Calculated properties

Li₅BO₄ in Pbca was studied in HSE06, where its calculated band gap equals 7.55 eV. Co₂Ti₄N₃ (cobalt titanium nitride) in P4/mmm was studied in PBEsol, where its volume equals 10.2 Å³/atom. The (111) surface of Ca4MgCo in F-43m (no spin) was studied in PBEsol, where its surface energy equals 0.61 J/m2. Within r²SCAN+U, YCu₆O₈ (yttrium copper oxide) in Fm3̄m is found to have a calculated band gap of 0.00 eV. A (105) slab of Ni-Pd compound Ni₂Pd₃ in I4/mmm was studied in r2SCAN, where its surface energy equals 1.67 J/m2. Within r²SCAN+rVV10, Ir₃BSb in C2 is found to have a density of 16.02 g/cm³, an energy above competing phases of 79 meV/atom, a cohesive energy of 6.54 eV/atom and a states at Fermi level of 0.34 per eV per atom. CPN₃ in P2₁ was studied in r²SCAN+rVV10, where its density equals 3.32 g/cm³, its energy above competing phases equals 308 meV/atom and its cohesive energy equals 5.08 eV/atom. Li₂SiTeO₆ in R3 was studied in diffusion Monte Carlo on cohesion (with LDA's fixed nodes), where its cohesive energy by diffusion Monte Carlo equals 4.67 eV per atom. Sr3TaO5 in R3 was studied in r2SCAN, where its formation energy equals -3.04 eV/atom. Fe₅B₃ (iron boride) in I4/mcm (double counting: fixed, kelvin: 600) was studied in r²SCAN+DMFT at 600 K with a fixed double counting, where its magnetic ions' share of the states at the poorer edge of the gap by DMFT, taken as 0 if there is no gap or a wide band sets it equals 0.00 %. Within r²SCAN+rVV10, MnCoAsF in Pm is found to have a volume of 12.7 Å³/atom. Within r2SCAN, Zr₂SiO₆ in C2 is found to have a magnetic moment of 0.00 μB/atom. NaScC₂O₆ in I4̄2d was studied in the learned potential PET-MAD, at its own relaxed structure and not DFT's, where its volume in a learned potential, at its own relaxed structure equals 12.26 Å³ per atom, its formation energy in a learned potential, at its own relaxed structures equals -2.159 eV per atom and its energy above rivals in a learned potential, at its own relaxed structures equals 99 meV per atom. TiIn2Ge in P63/mmc was studied in r2SCAN, where its largest atomic moment equals 1.00 μB, its magnetisation equals 0.20 T, its size of the spin polarisation at Fermi level equals 1 % and its lead of parallel spins over the best other order equals 16 meV per magnetic atom. Within r2SCAN, the Cu-Be compound Cu₂Be in Fm3̄m is found to have a density of 7.22 g/cm³, an energy above competing phases of 79 meV/atom, a cohesive energy of 3.86 eV/atom and a states at Fermi level of 0.23 per eV per atom. Within r²SCAN+DMFT at 600 K with a fixed double counting, TiS in P-6m2 is found to have a magnetic ions' share of the states at the poorer edge of the gap by DMFT, taken as 0 if there is no gap or a wide band sets it of 0.00 %. Within r2SCAN, Nb₂V₄O₉ (niobium vanadium oxide) in P3₁ is found to have a bulk modulus of 176 GPa. Si2Se3 in C2 was studied in r²SCAN+rVV10, where its volume equals 26.3 Å³/atom. KInSn₄S₁₀ (potassium indium tin sulfide) in C2/m (orbitals: In K S Sn) was studied in r²SCAN+rVV10, where its depth of a free layer's highest filled level below the vacuum's equals 7.09 eV, its step in the vacuum level across a free layer equals 0.00 eV, its calculated excess of a free layer's band gap over the crystal's equals 0.09 eV, its net moment of a free layer equals 0 μB per nm² and its exfoliation energy equals 16.3 meV/Å². Ta₂N₃ (tantalum nitride) in Cm (spin polarisation off) was studied in r2SCAN, where its volume equals 12.4 Å³/atom. Within r2SCAN, Ga₂B (gallium boride) in P1 is found to have a density of 5.26 g/cm³, an energy above competing phases of 73 meV/atom, a cohesive energy of 3.88 eV/atom and a states at Fermi level of 0.18 per eV per atom. Within r2SCAN, BaCaPd₂O₅ (barium calcium palladium oxide) in P2₁ is found to have a volume of 15.0 Å³/atom. K2ZnTe2 in Ibam was studied in r²SCAN+rVV10, where its formation energy equals -1.03 eV/atom. Within r²SCAN+U, NiPdF₄ (nickel palladium fluoride) in P2₁ is found to have a volume of 12.1 Å³/atom. When Al2O3 (R-3c) is measured, the bulk modulus is 254 GPa. aluminium oxide in Cmc2₁ was studied in r2SCAN, where its bulk modulus equals 93 GPa. TaOI₂Br(401̄) surface in C2/m was studied in r²SCAN+rVV10, where its surface energy equals 0.16 J/m2. Hf₄S₅ (hafnium sulfide) in Pmn2₁ was studied in r²SCAN+rVV10, where its volume equals 18.2 Å³/atom. Within r2SCAN, the Mn-Co-Ir compound Mn₂Co₃Ir in P3̄m1 is found to have a density of 10.62 g/cm³, an energy above competing phases of 44 meV/atom, a cohesive energy of 4.82 eV/atom and a states at Fermi level of 0.20 per eV per atom. InMoO₃ (indium molybdenum oxide) in Pc was studied in r2SCAN, where its volume equals 13.9 Å³/atom. Within HSE06, Al₂WO₆ (aluminum tungsten oxide) in P3̄1m is found to have a calculated least direct gap of 4.27 eV and a calculated band gap with spin-orbit coupling of 3.71 eV. Within r²SCAN+U, BaSr₂Cu₃O₆ (barium strontium copper oxide) in P6/mmm is found to have a volume of 16.4 Å³/atom. Mg2Al2O5 in Imma was studied in r2SCAN, where its volume equals 9.4 Å³/atom.